Relaxed structures from a DFT study of K on Ti's site in SrTiO3 (Pm-3m)

They can include metastable forms and reference structures, such as a clean host or a free molecule. Learned potentials proposed many of the starting structures, and made any amorphous part.

A periodic cell (KO36Sr12Ti11, charge -1), relaxed in DD-RSH-CAM with forces of up to 0.20 eV/Å left:
60
Lattice="3.9067 7.8133 3.9067 3.9067 3.9067 -7.8133 -3.9067 7.8133 -3.9067" pbc="T T T"
O 0.013 9.83 -9.729
Ti 1.943 9.764 -9.726
K 1.934 13.594 -9.118
O 2.002 9.88 -7.828
Sr -0.18 11.501 -7.842
Sr 4.034 7.748 -7.667
Sr 0.085 7.852 -7.733
O 0.696 13.652 -7.05
O 3.841 13.582 -6.294
O 3.667 5.785 -6.114
O 2.027 7.881 -5.968
O 0.019 9.735 -5.986
O 2.1 15.612 -6.038
Ti 1.988 9.803 -5.86
O 3.911 9.924 -5.858
Ti 1.941 5.833 -5.842
O -0.031 6.064 -5.766
O -2.033 7.84 -5.777
Ti -1.917 9.756 -5.775
O 1.925 11.769 -5.753
O 0.042 13.757 -5.792
O 5.727 15.57 -5.821
O 5.752 8.052 -5.75
Ti 2.131 13.659 -5.706
Sr 3.781 7.972 -4
O 1.929 9.711 -3.965
O -1.815 9.911 -4.042
O 5.58 13.593 -3.992
Sr 0.028 3.888 -3.898
O 1.96 5.976 -3.911
Sr 0.004 7.907 -3.876
O 6.011 9.985 -3.93
Sr 3.979 11.647 -3.876
O 2.156 13.827 -3.926
Sr -3.797 7.852 -3.83
Sr -0.004 11.636 -3.789
O -1.786 7.569 -2.21
O 2.044 3.923 -2.133
O 3.994 9.634 -2.138
O 2.183 11.766 -2.102
O 0.067 13.631 -2.068
O 0.027 5.669 -1.951
Ti 1.835 5.818 -1.984
Ti 5.852 9.701 -1.97
O 1.891 7.801 -1.922
Ti 1.986 9.771 -1.906
O 0.257 9.974 -1.861
Ti 2.038 13.66 -1.881
O -0.01 2.052 -1.824
O 5.702 11.73 -1.847
O 2.007 5.814 -0.084
O 5.793 9.658 -0.08
Sr 0.188 7.667 0.019
O 2.222 9.858 -0.04
Sr 0.117 11.79 0.018
O 1.916 13.476 -0.045
Sr 3.943 7.846 0.052
O 2.029 7.88 1.788
Ti 2.064 5.882 1.996
Ti 2.035 9.783 1.978

A periodic cell (KO36Sr12Ti11, charge -2, net moment 1 μB), relaxed in DD-RSH-CAM:
60
Lattice="3.9067 7.8133 3.9067 3.9067 3.9067 -7.8133 -3.9067 7.8133 -3.9067" pbc="T T T"
Ti 1.921 9.734 -9.797
O -0.003 9.93 -9.76
Sr 3.841 15.591 -7.87
Sr 3.798 7.887 -7.81
O 1.93 9.826 -7.774
Sr 0.078 11.715 -7.829
Sr 3.84 11.75 -7.836
O 1.946 13.47 -7.623
Ti -1.944 9.691 -5.96
O 2.123 15.621 -5.991
Ti 1.93 5.838 -5.852
O 2.138 7.789 -5.908
O 0.037 9.555 -5.856
Ti 5.819 9.779 -5.88
O 3.888 10.012 -5.937
Ti 1.95 13.711 -5.884
O 3.624 5.447 -5.816
O -0.06 6.105 -5.8
Ti 1.953 9.782 -5.845
O 3.907 13.535 -5.815
O 1.799 11.691 -5.651
O 5.743 15.556 -5.696
O -2.066 7.9 -5.476
O 5.651 8.081 -5.545
O -1.909 10.642 -4.355
Sr 3.911 11.734 -3.958
Sr 0.102 7.793 -3.933
Sr 3.904 7.767 -3.878
O 2.088 9.613 -3.907
Sr 7.687 11.662 -3.928
Sr 0.106 11.865 -3.872
O 5.795 13.553 -3.878
Sr 3.927 15.594 -3.937
O 1.988 17.374 -3.905
O 1.898 5.99 -3.845
O 5.829 10.013 -3.846
O 1.938 13.876 -3.801
O 2.162 3.906 -2.235
K -1.983 9.756 -2.238
O -1.565 7.513 -2.094
O 2.246 11.768 -2.084
O 0.001 2.036 -1.98
Ti 1.977 9.774 -1.964
Ti 5.809 9.801 -1.978
O 0.272 10.102 -2.015
O 0.067 5.552 -1.889
Ti 1.914 5.897 -1.941
O 3.898 6.022 -1.887
O 3.956 9.506 -1.898
O 0.017 13.601 -1.903
Ti 1.992 13.634 -1.915
O 1.772 7.802 -1.835
O 5.527 11.664 -1.771
O 1.986 5.786 0.01
Sr 3.871 7.794 0.013
O 1.968 9.876 0.015
O 1.926 13.398 0.025
Sr 3.871 11.694 0.057
O 2.085 7.867 1.881
Ti 1.943 9.758 1.942

A periodic cell (KO36Sr12Ti11, charge -3), relaxed in DD-RSH-CAM:
60
Lattice="3.9067 7.8133 3.9067 3.9067 3.9067 -7.8133 -3.9067 7.8133 -3.9067" pbc="T T T"
O -0.001 9.918 -9.728
Sr 0.007 7.814 -7.817
O 2.005 9.896 -7.812
Sr 0.002 11.68 -7.841
Sr 3.894 11.727 -7.817
Sr 3.924 15.654 -7.775
O 1.757 13.374 -7.521
O 3.631 5.502 -5.957
O 2.151 7.824 -5.979
O 0.039 9.586 -5.983
O 2.125 15.616 -5.985
Ti 1.938 5.879 -5.851
Ti -1.916 9.752 -5.87
O 3.872 10.1 -5.872
O 3.894 13.501 -5.925
O -0.046 6.126 -5.786
Ti 1.989 9.81 -5.835
Ti 5.862 9.798 -5.843
Ti 1.968 13.685 -5.823
O 5.664 15.566 -5.753
O -2.113 7.852 -5.702
O 5.509 8.113 -5.606
O 1.76 11.682 -5.585
O -1.821 10.142 -4.181
Sr 0.066 7.85 -3.952
O 1.912 17.459 -3.955
Sr 0.003 3.886 -3.861
O 1.947 6.061 -3.891
Sr -3.877 7.779 -3.901
O 1.984 9.583 -3.922
O 5.931 10.024 -3.878
Sr 3.939 11.738 -3.934
Sr 0.023 11.77 -3.869
O 5.712 13.583 -3.92
Sr 3.887 7.764 -3.83
O 1.994 13.823 -3.837
O 2.154 3.974 -2.23
O -1.633 7.524 -2.233
O 2.3 11.769 -2.103
O 3.968 9.524 -2.016
Ti 5.841 9.812 -1.954
O 0 13.53 -1.979
O -0.006 2.13 -1.891
O 0.027 5.54 -1.931
Ti -1.91 5.83 -1.942
Ti 1.962 5.82 -1.943
Ti 1.992 9.749 -1.93
K -1.924 9.77 -1.941
O 0.309 10.191 -1.883
Ti 2.007 13.62 -1.929
O 3.852 6.068 -1.788
O 1.739 7.828 -1.834
O 5.554 11.698 -1.797
Sr 0.049 3.894 0.048
O 1.894 5.753 0.006
Sr 3.935 7.824 0.036
O 2.097 9.87 0.012
O 1.894 13.416 -0.024
O 2.13 7.879 1.845
Ti 1.98 9.772 1.973

A periodic cell (KO36Sr12Ti11, charge -2, net moment 1 μB), relaxed in DD-RSH-CAM:
60
Lattice="3.9067 7.8133 3.9067 3.9067 3.9067 -7.8133 -3.9067 7.8133 -3.9067" pbc="T T T"
O 0.032 9.859 -9.758
K 1.669 13.709 -9.793
O 2.028 9.837 -7.78
Sr 0.09 11.568 -7.725
O 1.996 13.373 -7.544
O 2.365 7.782 -5.951
O 2.091 15.644 -6.011
O 0.116 9.545 -5.927
Ti -1.973 9.747 -5.898
Ti 5.807 9.82 -5.874
O 3.925 10.103 -5.874
Ti 5.833 13.688 -5.853
O 3.453 5.033 -5.772
Ti 1.848 5.97 -5.842
O -0.006 6.135 -5.84
Ti 1.995 9.78 -5.833
Ti 1.931 13.633 -5.83
O 3.937 13.553 -5.779
O -2.085 7.845 -5.715
O 5.778 15.586 -5.74
O 1.782 11.68 -5.585
O 5.682 8.133 -5.474
O -1.848 10.112 -4.196
Sr 3.899 15.632 -3.964
O 2.033 17.457 -3.961
O 1.905 6.158 -3.88
Sr -0.022 7.921 -3.878
O 2.055 9.585 -3.91
Sr -0.033 11.748 -3.867
Sr 3.923 11.749 -3.905
O 5.865 13.635 -3.889
Sr 3.873 7.859 -3.781
O 5.892 10.08 -3.835
O 1.979 13.845 -3.839
O 2.154 3.978 -2.23
O -1.64 7.563 -2.104
O 2.196 11.771 -2.087
O 0.036 2.117 -2.013
Ti 1.949 5.837 -2.003
Ti -1.953 5.851 -1.991
Ti 5.868 9.718 -1.97
O 0.199 10.008 -1.997
Ti 1.931 13.665 -1.956
O 0.07 5.619 -1.949
O 3.915 6.025 -1.879
O 3.985 9.643 -1.923
Ti 1.937 9.777 -1.937
O 0.035 13.587 -1.95
O 1.868 7.843 -1.785
O 5.565 11.773 -1.775
Sr -0.006 3.959 -0.127
Sr -0.02 7.841 -0.07
Sr -0.041 11.691 -0.058
O 1.946 5.734 0.014
Sr 3.891 7.822 0.007
O 1.961 9.919 0.014
Sr 3.864 11.704 0.035
O 1.947 13.476 -0.017
O 2.162 7.903 1.858
Sr 3.876 7.752 3.84
